Calculated properties

[r2SCAN] CsNaPH (P3m1), at 1 GPa: V/N = 26.0 Å3/atom
[r2SCAN] TaRhIr₂ (P4/mmm, no. 123), with the lattice vectors of TaRhNi₂: N(E) within ~0.2 eV of EF = 0.314 states/eV per atom, average vF = 7.277 10⁵ m/s
[PBEsol] ditantalum silicide (P3̄m1, no. 164), under biaxial strain of -2% in the (101̄0) plane (remark: without LO-TO splitting): top zone-centre optical mode = 434 cm⁻¹
[PBEsol] HgCd₃S₄ (P4̄m2, no. 115): V/N = 25.0 Å3/atom
[OFR2] La₂AsSe (R3̄m, no. 166): N(E) within ~0.2 eV of EF = 0.400 states/eV per atom, average vF = 6.243 10⁵ m/s
[r2SCAN] CsKNa₂C₄ (Pmm2, no. 25): formation energy = 0.08 eV/atom
[HSE06] Ba2Lu2O5 (P4/mmm): computed direct gap Eg,dir = 3.428 eV
[r²SCAN+SOC] HfNbCN (I4₁md, no. 109): V/N = 11.5 Å3/atom
[PBEsol+D3(BJ)] K₂Ga₂S₂TeSe (Pm, no. 6): computed E_gap = 0.99 eV
[PBEsol] FeGa2 (Fm-3m) (remark: not the ground state; doubtful): bulk elastic modulus = 129 GPa
[HSE06] Mg2ScAg (F-43m) (remark: without LO-TO splitting): top zone-centre optical mode = 271 cm⁻¹
[HSE06] cadmium sulphide (R3m, no. 160): computed direct gap Eg,dir = 2.139 eV [observed: CdS (P63mc): band gap 2.42 eV]
[B1WC] FrRb₂Ag₃P₂ (R3̄m, no. 166): computed direct gap Eg,dir = 2.112 eV
[r²SCAN50] YCrF₆ (R3̄, no. 148), with the lattice vectors of BiCrF₆: computed E_gap = 11.76 eV
[HSE06] SrIrFeB₂ (I4̄m2, no. 119) (remark: doubtful): lowest Γ-point phonon frequency excluding acoustic modes (imaginary reported as negative) = 88.44 cm⁻¹
[HSE06] NaScH₄ (Cmcm, no. 63): computed E_gap = 2.73 eV